MgCdZnO3 (C2/m, #12)
functional: hybrid DFT (HSE06)
calculated widest gap near the Fermi level: 2.258 eV
calculated gap between filled and empty levels: 2.258 eV

Sc2GeSb2Te7 (P-3m1, #164)
functional: r2SCAN+rVV10
calculated widest gap near the Fermi level: 0.334 eV
calculated gap between filled and empty levels: 0.334 eV

Zn2Si3O8 (C2/m, #12)
functional: r2SCANh
calculated widest gap near the Fermi level: 5.080 eV
calculated gap between filled and empty levels: 5.080 eV

FeGa3 (P42/mnm)
functional: hybrid DFT (HSE06)
calculated widest gap near the Fermi level: 0.964 eV
calculated gap between filled and empty levels: 0.964 eV

BaLa2MnS5 (I4/mcm, #140)
functional: hybrid DFT (HSE06)
remark: not the ground state
calculated widest gap near the Fermi level: 1.711 eV
calculated gap between filled and empty levels: 1.711 eV
largest spin moment on one atom: 4.182 μB
measured: ordered moment 4.21 μB (for Mn, at 7 K, by neutron diffraction, on a powder)

ordered Cd0.5Zn0.5Se0.75Te0.25 (Pm, #6)
functional: hybrid DFT (HSE06)
calculated widest gap near the Fermi level: 1.319 eV
calculated gap between filled and empty levels: 1.319 eV

wurtzite ZnTe (P63mc), Ge substituting for Te, 1 in 18
functional: optB86b-vdW
calculated widest gap near the Fermi level: 0.943 eV
calculated gap between filled and empty levels: 0.000 eV
measured: ZnTe (P63mc): band gap 2.3 eV (nanostructure, micro-photoluminescence of single nanowires at room temperature)

Cu3As2O8 (P-1, #2), Bi-for-As substitution, site fraction 1/4
functional: B3LYP
remark: not the ground state; doubtful
calculated widest gap near the Fermi level: 2.569 eV

La2NiGeO6 (C2/m, #12), Si-for-Ge substitution, site fraction 1/4
functional: DFT (r2SCAN)
remark: not the ground state
calculated widest gap near the Fermi level: 2.225 eV
calculated gap between filled and empty levels: 2.225 eV

CuNb2O6 (copper niobate) (P-1, #2)
functional: HISS
remark: not the ground state
calculated widest gap near the Fermi level: 4.382 eV
calculated gap between filled and empty levels: 4.382 eV
largest spin moment on one atom: 0.805 μB
measured: CuNb2O6 (phase not stated): band gap 1.9 eV (powder, p-type, solution combustion synthesis, calcined at 600 C)

ordered W0.75Mo0.25SSe0.5Te0.5 (P3m1, #156)
functional: PBE0
calculated widest gap near the Fermi level: 0.317 eV
calculated gap between filled and empty levels: 0.317 eV

cinnabar-type HgSe (P3221)
functional: TASK
calculated widest gap near the Fermi level: 1.648 eV
calculated gap between filled and empty levels: 1.648 eV
measured: HgSe (F-43m): band gap 0.0 eV (zero-gap material)